First-principles data

At the PET-OMAD-S (machine-learned potential) level, ordered Mg0.5Zn0.5O (#129) shows a mean lattice thermal conductivity at 300 K of 9.995 W/(m K), a lattice thermal conductivity across the c axis at 300 K of 10.38 W/(m K), a lattice thermal conductivity along the c axis at 300 K of 9.221 W/(m K) and a mean lattice thermal conductivity at 300 K with a single isotope of each element of 10.18 W/(m K).

At the r2SCAN meta-GGA level, 2H-ScCuO2 (P63/mmc) shows a mean lattice thermal conductivity at 300 K of 24.60 W/(m K), a lattice thermal conductivity across the c axis at 300 K of 20.95 W/(m K), a lattice thermal conductivity along the c axis at 300 K of 31.91 W/(m K) and a mean lattice thermal conductivity at 300 K with a single isotope of each element of 25.25 W/(m K).

Measurements on Cu3SbSe4 (stannite type, I-42m) find a thermal conductivity of 3 W/(m K) (298 K). According to r2SCAN meta-GGA, Cu3SbSe4 (#215) (remark: doubtful; metallic, and in good metals electrons carry most of the heat; the lattice part leaves out scattering by electrons, so may be too high) has a mean lattice thermal conductivity at 300 K of 4.938 W/(m K) and a mean lattice thermal conductivity at 300 K with a single isotope of each element of 4.983 W/(m K).

At the PET-OMat-S (machine-learned potential) level, ordered Sn0.4Si0.6 (#12) shows a mean lattice thermal conductivity at 300 K of 19.38 W/(m K) and a mean lattice thermal conductivity at 300 K with a single isotope of each element of 20.46 W/(m K).

Measurements on FeVSb (F-43m) find a thermal conductivity of 13 W/(m K) (300 K). At the PET-OMat-S (machine-learned potential) level, half-Heusler FeVSb shows a mean lattice thermal conductivity at 300 K of 19.08 W/(m K) and a mean lattice thermal conductivity at 300 K with a single isotope of each element of 19.21 W/(m K).

At the PET-MAD-S 1.6 (machine-learned potential) level, Al3GaP2As2 (#25) (at 6 GPa) shows a mean lattice thermal conductivity at 300 K of 41.54 W/(m K) and a mean lattice thermal conductivity at 300 K with a single isotope of each element of 42.03 W/(m K).

According to DFT (PBEsol), K2PdCl4 (P4/mmm) (remark: doubtful) has a mean lattice thermal conductivity at 300 K of 0.667 W/(m K), a lattice thermal conductivity across the c axis at 300 K of 0.689 W/(m K) and a mean lattice thermal conductivity at 300 K with a single isotope of each element of 0.672 W/(m K).

At the PET-OMat-S (machine-learned potential) level, AlGa2Sb3 (#36) shows a mean lattice thermal conductivity at 300 K of 23.57 W/(m K) and a mean lattice thermal conductivity at 300 K with a single isotope of each element of 23.97 W/(m K).

At the r2SCAN meta-GGA level, chalcopyrite ZnSiP2 (I-42d) shows a mean lattice thermal conductivity at 300 K of 26.86 W/(m K), a lattice thermal conductivity across the c axis at 300 K of 26.07 W/(m K), a lattice thermal conductivity along the c axis at 300 K of 28.44 W/(m K) and a mean lattice thermal conductivity at 300 K with a single isotope of each element of 27.90 W/(m K).

At the DFT (PBEsol) level, CaMgSe2 (P-4m2) shows a mean lattice thermal conductivity at 300 K of 4.539 W/(m K), a lattice thermal conductivity across the c axis at 300 K of 5.414 W/(m K), a lattice thermal conductivity along the c axis at 300 K of 2.789 W/(m K) and a mean lattice thermal conductivity at 300 K with a single isotope of each element of 4.635 W/(m K).

According to DFT (PBEsol), PbBa2S3 (#164) (remark: doubtful) has a mean lattice thermal conductivity at 300 K of 1.133 W/(m K) and a lattice thermal conductivity along the c axis at 300 K of 0.972 W/(m K).

According to PET-MAD-S 1.6+D3(BJ) (machine-learned potential), Mg2SrP2 (#164) (+2.4% uniaxial strain along [0001]) has a mean lattice thermal conductivity at 300 K of 6.881 W/(m K), a lattice thermal conductivity across the c axis at 300 K of 7.442 W/(m K), a lattice thermal conductivity along the c axis at 300 K of 5.758 W/(m K) and a mean lattice thermal conductivity at 300 K with a single isotope of each element of 6.984 W/(m K).